Simulation summary

trigonal Sr3Al2MoO9 in P-3m1, no. 164 / HSE / theoretical largest eigenvalue gap in the neighborhood of the Fermi level 2.974 eV / theoretical gap between the highest occupied and lowest unoccupied levels 2.634 eV
alpha-TeO2 in P41212, H substituting for O, 1 in 16 / GGA-PBEsol / theoretical largest eigenvalue gap in the neighborhood of the Fermi level 1.527 eV / theoretical gap between the highest occupied and lowest unoccupied levels 0.134 eV [measured: undoped TeO2 (P41212): band gap = 3.58 eV (powder, 295 K, diffuse reflectance)]